[EAM (force field)] trigonal AgPt8 (space group P-31m): C44 = 58.04 GPa, Hill-averaged Poisson ratio = 0.392, polycrystalline P-wave velocity = 4.184 km/s, isotropic aggregate VS = 1.764 km/s, elastic Debye temperature θD = 240.6 K
[HSEsol] AgAu6In2, (100)-oriented film, thickness ≈ 9 Å, Sn substituted for the outermost In: electron work function = 4.6 eV
[PBEsol+DMFT] tetragonal LaNiP2V (space group I-4m2), neutral antisite nickel on the vanadium sublattice, simulation box of 25 atoms: largest persistent d-electron local moment in the paramagnet = 0.517 μ_B, largest instantaneous d-shell magnetic moment = 1.917 μ_B
[DFT (r2SCAN)] Sr3CaSn4O12 (space group Pm), neutral O vacancy (site 3 of 8), 40-atom cell: theoretical largest gap near EF = 1.348 eV, theoretical gap between the highest occupied and lowest unoccupied levels = 1.348 eV
[r2SCAN+rVV10] rhombohedral N6Nb4TaV (space group R3), titanium incorporated on the vanadium sublattice, 1-in-4 replacement: substitution energy E_sub = -1.4 eV
[DFT (r2SCAN)] orthorhombic AlLaO6Y2 (space group Pmn21), scandium incorporated on the lanthanum sublattice, 1-in-4 replacement: substitution energy E_sub = -0.6 eV
[DFT-PBEsol] tetragonal CoGe2Hf2 (space group P4/mbm): mean atomic volume = 16 Å^3/atom
[hybrid DFT (HSE06)] CaZnSe2 (space group Cmmm): electron band mass = 0.23 m_0
[HISS] tetragonal As2BaCrCu (100) (space group I-4m2), slab thickness = 6.1 Å (remark: doubtful: the cells may differ in a second way, such as a distortion that only some of them made, so their differences needn't come from the stated change): spin polarization around the Fermi energy = 71.11 %
[DFT (r2SCAN)] double perovskite In2MnNiO6 (010), slab thickness = 8.0 Å: magnetic moment = 0.5 Bohr magnetons per atom
[DFT-PBEsol] monoclinic Ga2Ti5Zn (space group C2/m), aluminum incorporated on the zinc sublattice, 1-in-4 replacement: substitution energy E_sub = -0.6 eV
[DFT (r2SCAN)] CaCuAs (space group P-6m2), (11-20) surface, 10.2 Å film (remark: doubtful): electron work function = 3.7 eV
[r2SCAN+D3(BJ)] orthorhombic PdRh4 (001) (space group Immm), slab thickness = 13.5 Å: density of states N(E) averaged over approximately EF ± 0.2 eV = 1.610 states/eV per atom
[HSEsol] triclinic Al2Fe3Si3 (space group P-1): theoretical largest gap near EF = 0.951 eV, theoretical gap between the highest occupied and lowest unoccupied levels = 0.951 eV; vs measured: band gap 0.18 eV (polycrystal, Arrhenius plot of resistivity)
[DFT (r2SCAN)] orthorhombic Cl5Cs2IrO (001) (space group Cmcm), slab thickness = 12.9 Å: largest local magnetic moment (spin contribution) = 0.846 μ_B
[DFT (r2SCAN)] Ag7Cu (space group P4/mmm), neutral Cu vacancy, 32-atom cell: density of states N(E) averaged over approximately EF ± 0.4 eV = 0.270 states/eV per atom